Within PBE, Ge1 Ni1 Pd1 (space group P4/nmm) (+3% (001) biaxial strain) is found to have a mean atomic volume of 14.4 Å³/atom.

ordered CdS$_{0.75}$Se$_{0.25}$ (space group P3m1) was studied in PET-OMat-S (machine-learned potential), where its mean atomic volume equals 27.1 Å³/atom.

Within PBEsol, greenockite (CdS) (external pressure of 4 GPa) is found to have a mean atomic volume of 23.5 Å³/atom. When CdS (P63mc) at ambient pressure is measured, the volume is 25.12 Å³/atom (diffraction).

As3 Ga5 N2 (space group Imm2) (external pressure of 3 GPa) was studied in r²SCAN, where its mean atomic volume equals 17.0 Å³/atom.

AlN (space group F-43m) (+2.25% biaxial strain in the (111) plane) was studied in PBE, where its mean atomic volume equals 11.1 Å³/atom. In experiments on unstrained AlN (P63mc), the volume is 10.43 Å³/atom (diffraction).

Fe2 Ni1 Pt1 (space group P4mm) (under uniaxial strain of +1% in the [001] direction) was studied in MACE-MPA-0 (machine-learned potential), where its mean atomic volume equals 12.9 Å³/atom.

rock-salt LiCl (space group Fm$\bar{3}$m) was studied in MACE-MPA-0 (machine-learned potential), where its mean atomic volume equals 17.4 Å³/atom. When LiCl (Fm-3m) is measured, the volume is 17.00 Å³/atom (diffraction).

wurtzite InSb (relaxed from Cmc2_1) was studied in PET-MAD-S 1.6 (machine-learned potential), where its mean atomic volume equals 35.0 Å³/atom. Measurements on InSb (F-43m) find a volume of 33.85 Å³/atom (diffraction).